DFT results

When PtSrSi (P2₁3) is calculated with DFT (PBE), the lattice constant a is 6.541 Å. In the lab, it shows a = 6.485 Å.
When Si₂SnGeO₈ (Cmm2) is calculated with r2SCAN meta-GGA, the lattice constant a is 6.123 Å, the lattice constant b is 6.266 Å and the lattice constant c is 5.755 Å.
We ran DFT (PBEsol) on Sc₄AlN₅ (I4/m) and found that its lattice constant a is 6.939 Å and its lattice constant c is 4.422 Å.
We ran PBE+D3(BJ) on W3MoS5Se3 (P3m1) and found that its lattice constant a is 3.198 Å and its lattice constant c is 24.73 Å.
We ran DFT-LDA on NbHfN₂ (P3̄m1) and found that its lattice constant a is 3.019 Å, its lattice constant c is 10.83 Å, its density is 11.63 g/cm³, its mean distance to the nearest neighbour is 2.191 Å and its shortest distance between two atoms is 2.185 Å.
When calcite-type InBO3 (R-3c) is calculated with DFT (PBEsol), the lattice constant a is 4.847 Å, the lattice constant c is 15.44 Å, the density is 5.508 g/cm³, the mean distance to the nearest neighbour is 1.539 Å and the mean distance from In to its 6 nearest neighbours is 2.167 Å. Experiment gives it a = 4.822, c = 15.438 Å (296 K, diffraction).
When the point defect Ta(Hf) in TiHfSi₄ (F222) (1 out of 6) is calculated with DFT (PBE), the lattice constant a is 4.928 Å, the lattice constant b is 8.453 Å, the lattice constant c is 8.743 Å, the mean distance from the doped site to its 10 nearest neighbours is 2.724 Å and the change in volume per atom is -0.987 %.
When Si substituting for As in LaRhAs (I41md) (10% Si) is calculated with r2SCAN meta-GGA, the lattice constant a is 4.212 Å, the lattice constant c is 14.88 Å, the mean distance from the doped site to its 3 nearest neighbours is 2.317 Å and the change in volume per atom is -0.084 %.
When Mg substituting for Li (site 1 of 2) in Li2ZrTeO6 (R3) (1 in 8) is calculated with r2SCAN meta-GGA, the lattice constant a is 5.185 Å, the lattice constant c is 14.01 Å, the mean distance from the doped site to its 3 nearest neighbours is 2.027 Å and the change in volume per atom is 1.767 %.
We ran DFT (PBE) on AlZn (R3̄m) and found that its lattice constant a is 2.869 Å and its lattice constant c is 13.34 Å.
When K₅Cl₄Br (R3̄m) is calculated with DFT (PBE), the lattice constant a is 4.557 Å, the lattice constant c is 55.87 Å, the density is 2.069 g/cm³, the mean distance to the nearest neighbour is 3.213 Å and the shortest distance between two atoms is 3.202 Å.
When Nb₂YLaO₈ (C2) is calculated with DFT-LDA, the lattice constant a is 7.038 Å, the lattice constant b is 11.01 Å and the lattice constant c is 5.063 Å.
We ran DFT (PBEsol) on the point defect C(P) in CuNa₂P (Cmcm) (1 out of 8) and found that its lattice constant a is 8.555 Å, its lattice constant b is 6.830 Å, its lattice constant c is 5.165 Å, its mean distance from the doped site to its 2 nearest neighbours is 1.884 Å and its change in volume per atom is -1.991 %.
When a (100) film of VO2 (about 11 Å thick) is calculated with DFT (PBEsol), the lattice constant a is 2.806 Å, the lattice constant b is 4.540 Å, the mean distance to the nearest neighbour is 1.842 Å and the height between the outermost atoms is 11.02 Å.
We ran DFT-LDA on Al₂InN₃ (Cmc2₁) and found that its lattice constant a is 3.199 Å, its lattice constant b is 16.80 Å and its lattice constant c is 5.225 Å.
We ran DFT (PBE) on c-silicon and found that its lattice constant a is 5.475 Å, its density is 2.273 g/cm³, its mean distance to the nearest neighbour is 2.371 Å and its shortest distance between two atoms other than H is 2.371 Å. Experimentally, it has a = 5.431 Å (crystalline) and a density of 2.3 g/cm³ (bulk).